With LAK, we obtain for A-type praseodymium(III) oxide (P-3m1) a cell volume per atom of 16 Å³/atom. Experimentally, Pr2O3 (P321) has a volume of 15.40 Å³/atom (diffraction).
Calculations on manganese aluminate spinel (Fd-3m) with BLYP yield a single-crystal elastic constant C33 of 246 GPa, a single-crystal elastic constant C44 of 97.2 GPa and a single-crystal elastic constant C66 of 97.2 GPa. When it is measured, the C44 is 124.9 GPa (single crystal, Brillouin scattering).
Calculations on scacchite (manganese(II) chloride) (R-3m) with revPBE+D3 (remark: D3 may have made this false; in its own antiferromagnetic order) yield a net magnetization of 0.0 μB per atom.
With vdW-DF-cx, we obtain for barium zinc fluoride (Cmc2$_1$) a K$_0$ of 58 GPa.
With G0W0 from PBE, we obtain for KIn(TeO3)2 (Pnma) (on the r2SCAN structure) a calculated E$_g$ of 4.8 eV.
With B3LYP, we obtain for LaPd$_2$As$_2$ (I4/mmm) a cell volume per atom of 21 Å³/atom.
Calculations on body-centered tetragonal indium with LDA yield a K$_0$ of 50 GPa. As measured, it has a bulk modulus of 41.1 GPa (tetragonal, 298 K).
Calculations on lacunar spinel AlV$_4$S$_8$ (F-43m) with vdW-DF2 yield a net magnetization of 0.4 μB per atom.
Calculations on V2C (Pbcn) with vdW-DF3-opt2 yield a formation enthalpy of -0.5 eV atom⁻¹. Experiment gives V2C (phase not stated) a formation enthalpy of -147.4 kJ/mol.
Calculations on rock-salt CoO (Fm-3m) with optB86b-vdW (remark: in its own antiferromagnetic order) yield a net magnetization of 0.0 μB per atom.
Calculations on C15 LaIr$_2$ with optB86b-vdW yield a cell volume per atom of 19 Å³/atom. Experimentally, LaIr2 (Fd-3m) has a volume of 18.92 Å³/atom (diffraction).
With PET-OMATPES (a learned potential that was trained on r2SCAN), at its own relaxed structure and not DFT's, we obtain for cubic sodium molybdate a cell volume per atom of 13 Å³/atom. In experiments on it, the volume is 13.50 Å³/atom (298 K, diffraction).
Calculations on dysprosium oxide (Ia-3) (geometry: r2SCAN) with G0W0 from PBE (remark: 4f levels left out) yield a calculated minimum direct band gap of 5.85 eV. Experimentally, it has a band gap of 5.0 eV.
With r2SCAN+D4, we obtain for zinc-blende AlP (F-43m) (remark: without LO-TO splitting) a highest-frequency Γ mode without LO–TO splitting of 444 1/cm. Experimentally, AlP (F-43m) has a zone-centre TO phonon of 54.5 meV (zincblende).
Calculations on paraelectric SbSI (Pnma) with MS2 yield an effective isotropic shear modulus μ of 8.41 GPa, a Young's modulus (isotropic average) of 20.9 GPa, an isotropic Poisson's ratio of 0.245, a single-crystal elastic constant C11 of 21.5 GPa, a single-crystal elastic constant C12 of 5.1 GPa and a single-crystal elastic constant C13 of 9.6 GPa.
With r2SCAN+rVV10, we obtain for AuTeI (P21/c) a formation enthalpy of -0.1 eV atom⁻¹.
With vdW-DF2, we obtain for thenardite-type cadmium orthosilicate an a-axis lattice constant of 6.185 Å, a b of 10.149 Å and a length of lattice vector c of 12.136 Å. Measurements on it find a = 6.011 Å (single crystal, single-crystal X-ray diffraction, on the paper's own axes).
With HSE06, we obtain for stannite-type copper zinc germanium selenide an a-axis lattice constant of 5.601 Å and a length of lattice vector c of 11.276 Å. When it is measured, a = 5.606 Å (reported as stannite, Cu/Zn disorder likely, X-ray diffraction).
Calculations on B1 rubidium fluoride with B3LYP yield a K$_0$ of 26 GPa. Experimentally, it has a bulk modulus of 26.2 GPa.
With HSE06, we obtain for Ce$_3$Al (P6$_3$/mmc) an a-axis lattice constant of 7.151 Å and a length of lattice vector c of 5.453 Å. In experiments on it, a = 7.05, c = 5.462 Å (α, A3).
Calculations on Cs$_2$Hg$_6$S$_7$ (P4$_2$nm) with LDA yield a formation enthalpy of -0.5 eV atom⁻¹.
With PBE+U, we obtain for potassium chromate (Pnma) (remark: the highest polar mode's) a transverse optical phonon frequency at the Γ point of 930 1/cm.
With r2SCAN+D4, we obtain for thorium oxytelluride (P4/nmm) a cell volume per atom of 22 Å³/atom. Experimentally, it has a volume of 21.27 Å³/atom (100 K, diffraction).
With r2SCAN+rVV10, we obtain for filled skutterudite CaFe$_4$Sb$_{12}$ an a-axis lattice constant of 9.154 Å. Measurements on CaFe4Sb12 (Im-3) find a = 9.171 Å (skutterudite).
Calculations on LaNi$_{12}$B$_6$ (Cmc2$_1$) with vdW-DF-cx yield a spin magnetic moment μ$_S$ on the nickel atom of 0.00 μ_B.
With PET-OMATPES (a learned potential that was trained on r2SCAN), at its own relaxed structure and not DFT's, we obtain for chromium(II) chloride (Pnnm) a cell volume per atom of 23 Å³/atom. Experimentally, it has a volume of 23.00 Å³/atom (diffraction).
Calculations on α-iron tetraphosphide with r2SCANh yield a calculated minimum direct band gap of 2.00 eV. When it is measured, the band gap is 0.32 eV (monoclinic, 300 K, thermal gap, twice the resistivity activation energy, resistivity vs temperature).
With HSE06, we obtain for siderite (iron carbonate) (R-3c) a static dielectric constant of 8. Experimentally, it has a static permittivity of 7 (siderite, mineral, radio to microwave frequency).
Calculations on Ba$_2$GdInTe$_5$ (Cmc2$_1$) with LDA (remark: in its own antiferromagnetic order) yield a net magnetization of 0.0 μB per atom.
With r2SCAN, we obtain for Ti4O7 (P-1) an a-axis lattice constant of 5.614 Å, a b of 6.935 Å, a length of lattice vector c of 7.124 Å, an angle between the b and c axes of 64.16 degrees and a unit-cell parameter γ of 74.81 degrees. When it is measured, a = 5.593 Å (X-ray diffraction, on the paper's own axes).
With r2SCAN with its own U and V, we obtain for chalcanthite (CuSO$_4$·5H$_2$O) (structure from r2SCAN with the rVV10 vdW correction) a spin magnetic moment μ$_S$ on the copper atom of 0.83 μ_B.
With revPBE+D3, we obtain for B2 cesium bromide an a-axis lattice constant of 4.364 Å. In the lab, it shows a = 4.28 Å (CsCl type).